We ran r2SCAN on GdPd [Cmcm, no. 63] and found that its atomic volume is 23 Å^3/atom. In the lab, GdPd (Cmcm) shows a volume of 22.41 Å³/atom (diffraction). We ran r2SCAN+U on TiClF2 [Cm] and found that its atomic volume is 17 Å^3/atom. We ran r2SCAN on SrLu2O4 [Cmcm] and found that its atomic volume is 14 Å^3/atom. When Ta2Co [Fd-3m, no. 227] is calculated with r2SCAN, the atomic volume is 16 Å^3/atom. When Ta2Co (I4/mcm) is measured, the volume is 15.49 Å³/atom (diffraction). We ran r2SCAN on Ca4LaSbTe4 [Cmmm] and found that its atomic volume is 33 Å^3/atom. When YFeC [I4/mmm] is calculated with r2SCAN, the atomic volume is 17 Å^3/atom. When copper(I) tetrathiophosphate [I-42m, no. 121] is calculated with r2SCAN+rVV10, the atomic volume is 17 Å^3/atom. Experiment gives Cu3PS4 (Pmn21) a volume of 17.52 Å³/atom (diffraction). When ScMg5Cu3 [C222, no. 21] is calculated with r2SCAN, the atomic volume is 18 Å^3/atom. When Na2MgHg3Tl3 [P63/mcm] (no spin) is calculated with r2SCAN, the atomic volume is 26 Å^3/atom. We ran r2SCAN+U+rVV10 on MnCrBr4 [P21212, no. 18] and found that its atomic volume is 27 Å^3/atom. We ran r2SCAN+rVV10 on Pb25O42 [Cm] (no spin) and found that its atomic volume is 17 Å^3/atom. We ran LAK on LiMgP [P-43m] and found that its atomic volume is 18 Å^3/atom.